Calculated properties

| formula | space group | system | functional | remark | highest phonon wavenumber at q = 0 (without LO–TO splitting) [cm^-1] | measured |
|---|---|---|---|---|---|---|
| monoclinic ZnAlGaSe2Te2 | C2 | - | PET-OMat-S (machine-learned potential) | without LO-TO splitting | 326 | - |
| tetragonal Ir2Ni4Ga2C | P4/mmm | - | MACE-MPA-0 (machine-learned potential) | without LO-TO splitting | 572 | - |
| orthorhombic Mn2Al5Ga | Pbam | - | PBEsol | not the ground state; without LO-TO splitting | 382 | - |
| rocksaline MgWN2 | - | - | HSE06 | without LO-TO splitting | 828 | - |
| tetragonal WPd2Pt | I4/mmm | - | EAM (force field) | without LO-TO splitting | 186 | - |
| tetragonal CsKH2Cl4 | I422 | - | PET-MAD-S 1.6 (machine-learned potential) | without LO-TO splitting | 830 | - |
| 21H-carborundum | - | +3% biaxial strain in (0001), no Poisson relaxation | PBEsol | without LO-TO splitting | 913 | unstrained SiC (3-layer polytype, F-43m): highest zone-centre phonon 795 cm⁻¹ (Raman) |
| orthorhombic BaLa2Hg4 | Immm | - | SevenNet-l3i5 (machine-learned potential) | without LO-TO splitting | 102 | - |